At the r2SCAN meta-GGA level, PdNi$_{5}$Te$_{6}$Se$_{2}$ (R3m) (under biaxial strain of -1% in the (0001) plane) shows an a-axis lattice constant of 7.355 angstrom, a lattice parameter c of 18.79 angstrom, a theoretical density of 7.488 g cm⁻³, a mean nearest-neighbour (NN) spacing of 2.459 angstrom, a minimum first-shell coordination distance d$_{min}$ of Ni of 2.344 angstrom and a longest Ni bond length in the first coordination shell of 2.587 angstrom.

At the r2SCAN meta-GGA level, TiNi2Al5 (Cm) shows an a-axis lattice constant of 18.41 angstrom, a b-axis lattice constant of 2.852 angstrom, a lattice parameter c of 4.291 angstrom, a theoretical density of 4.468 g cm⁻³, a mean nearest-neighbour (NN) spacing of 2.502 angstrom and a lattice angle β of the conventional cell of 98.08 degrees.

At the r2SCAN meta-GGA level, In$_{2}$SnS (I$\bar{4}$2d) (under biaxial strain of +3% in the (001) plane) shows an a-axis lattice constant of 6.421 angstrom, a lattice parameter c of 12.35 angstrom, a theoretical density of 4.962 g cm⁻³, a mean nearest-neighbour (NN) spacing of 2.717 angstrom, a minimum first-shell coordination distance d$_{min}$ of Sn of 2.806 angstrom and a longest Sn bond length in the first coordination shell of 2.806 angstrom.

According to HSE06 hybrid DFT, BaYb$_{2}$NiO$_{5}$ (Immm) (+1.5% [001] uniaxial strain) has an a-axis lattice constant of 3.709 angstrom, a b-axis lattice constant of 5.644 angstrom, a lattice parameter c of 11.30 angstrom, a theoretical density of 8.738 g cm⁻³, a mean nearest-neighbour (NN) spacing of 2.187 angstrom and a minimum first-shell coordination distance d$_{min}$ of Ni of 1.854 angstrom. In experiments on BaYb2NiO5 (Immm), a = 3.745, b = 5.707, c = 11.04 Å (diffraction, on the paper's own axes).